Simulation summary

crystal; space group; case; lab value; theory; remark; result
monoclinic GaInTe3; C2/m; -; -; PBE; -; formation energy per atom -0.19 eV per atom
ilmenite-type MgGeO3; -; -; MgGeO3 (Pbca): optical gap = 5.68 eV (polycrystal, 295 K, diffuse reflectance); GW (G0W0@PBEsol); -; calculated minimum direct band gap 6.375 eV
rutile TiO2; P42/mnm; +4.5% uniaxial strain along [110]; unstrained TiO2 (P42/mnm): volume = 10.39 Å³/atom (300 K, diffraction); GFN1-xTB (tight binding); -; volume 9.6 Å^3/atom
tetragonal Zn4SSe2Te; I-4; -; -; PBE; -; electron band mass 0.10 m_e
rhombohedral NaICl2; R-3m; -; -; HSEsol; -; calculated minimum direct band gap 3.407 eV
rhombohedral FeTiO3; R3c; pressurized to 5 GPa; -; PBEsol; doubtful; "electronic density of states near the Fermi level (within about 0.2 eV) 0.376 states/eV per atom; spin polarisation of the electronic states near the Fermi level -99.92 %"
beta-MnO2; -; (001) in-plane biaxial strain of -1.5%; -; LDA; -; net magnetic moment μ 0.00 Bohr magnetons per atom
trigonal PbTaCSn; P3m1; -; -; PW91; -; formation energy per atom 0.70 eV per atom
hexagonal CuBa2S3; P-6; -; -; PBEsol; doubtful: it includes the strain energy of another functional's geometry; formation energy per atom -1.07 eV per atom
Cu2PdH2; I4/mmm; -; -; SevenNet-0 (machine-learned potential); -; "Voigt–Reuss–Hill shear modulus 25.85 GPa; Young's modulus (Voigt–Reuss–Hill average) 72.72 GPa; elastic constant C11 152.7 GPa; elastic constant C12 103.6 GPa; elastic constant C13 117.2 GPa; elastic constant C33 207.3 GPa"
monoclinic FeMn3P4; Pm; (010) in-plane biaxial strain of +0.75%; -; PBE; -; calculated band-gap energy 0.00 eV
CdHgTe2; Cm; -; -; Stillinger-Weber (force field); -; "Voigt–Reuss–Hill shear modulus 17.05 GPa; Young's modulus (Voigt–Reuss–Hill average) 45.12 GPa; Poisson's ratio from the Hill-averaged bulk and shear moduli 0.323; polycrystalline P-wave velocity 3.058 km/s; transverse acoustic velocity vT in polycrystalline form 1.564 km/s; Debye temperature (elastic) 161.3 K"